Calculated properties

Sc₄AlInN₆(010) surface in No. 65, 13.4 Å thick layer
functional: PBEsol
IP: 3.9 eV

β-InSe, nanosheet, 1 monolayer
functional: PBE+D3(BJ)
ΔEf: -0.4 eV atom⁻¹

CsRbO6Cl2 in R3m, neutral Cl vacancy (site 1 of 2), 30-atom cell
functional: PBE+D3(BJ)
total spin magnetic moment of the cell: 1 Bohr magnetons
maximum spin magnetic moment on a single atom: 0.378 Bohr magnetons

4H-Ge(0001) surface in No. 194, 13.3 Å slab, dangling bonds saturated with H
functional: PW91
remark: doubtful: it includes the strain energy of another functional's geometry
excess energy per unit surface area vs. the bulk and free H₂ molecules: 0.239 J/m²

WSTe in No. 8, nanosheet, thickness of 2 layers
functional: optB88-vdW
remark: doubtful
electron affinity χ: 3.4 eV

Al₃InP₄ in No. 215, neutral In-on-Al antisite (InAl), 32 atoms per supercell
functional: PBEsol
average outward displacement of the defect's nearest neighbors: 0.139 Å
maximum host-atom displacement: 0.140 Å

PtNiGe₂(100) surface in No. 31, 5.5 Å thick layer
functional: PBE
average distance from each atom to its closest neighbor: 2.397 Å
height difference between the highest and lowest nuclei in the film: 3.637 Å
shortest interatomic distance: 2.327 Å

wurtzite AlP in P63mc, (11-20) surface, 9.7 Å film
functional: PBEsol
calculated bandgap energy: 1.8 eV
measured: bulk AlP (F-43m): band gap = 2.45 eV (300 K, indirect absorption edge)

rock-salt NaCl in Fm-3m, (110) surface, 4.0 Å film
functional: PET-MAD-S 1.6 (machine-learned potential)
surface energy per unit area: 0.3 J/m²
measured: NaCl (Fm-3m): surface energy = 0.3 J/m² (single crystal)

tungstenite (WS₂) in No. 194, neutral S self-interstitial (Sᵢ), 24-atom cell, S-rich growth conditions
functional: r2SCAN
remark: doubtful: it includes the strain energy of another functional's geometry
E_f: 3.3 eV

Hf₃Si₃N₈ in No. 146, neutral interstitial H (Hᵢ), 28 atoms per supercell
functional: PBE
remark: doubtful
total spin magnetic moment of the cell: 0.319 Bohr magnetons
maximum spin magnetic moment on a single atom: 0.039 Bohr magnetons

Sn₂GeSiO₈ in No. 5
functional: PBE
calculated density: 3.670 g cm⁻³
average distance from each atom to its closest neighbor: 1.748 Å
a-axis lattice constant: 7.410 Å
b-axis length: 7.382 Å
length of lattice vector c: 7.712 Å
conventional unit cell angle β: 90.25 deg